Pb2HgBr4 in No. 12 | DFT (r2SCAN) | mean electron mass 0.27 electron masses
CrZr2N in No. 166 | HSE03 (remark: without LO-TO splitting) | top optical phonon 512 cm⁻¹
MnP in Cmcm | WC | theoretical band gap 0.00 eV [observed: MnP (Pnma): band gap 0 eV (a metal, no gap)]
InSnAg4 in No. 123 | r2SCAN+SOC | volume 19.5 Å³ per atom
La3Rb3S3Te2Se in No. 8, lattice parameters set to K3La3S3Te2Se values | DFT (r2SCAN) (remark: without LO-TO splitting) | top optical phonon 224 cm⁻¹
ZnLiSO4F in No. 15 | hybrid DFT (HSE06) | lowest optical phonon at the zone centre (negative if imaginary) -152.1 cm⁻¹
TaP (tantalum phosphide) in No. 109, -2.4% uniaxial deformation along [110] | DFT (r2SCAN) | volume 15.5 Å³ per atom
CdSrBaBr6 in No. 44 | DFT (r2SCAN) | mean electron mass 0.56 electron masses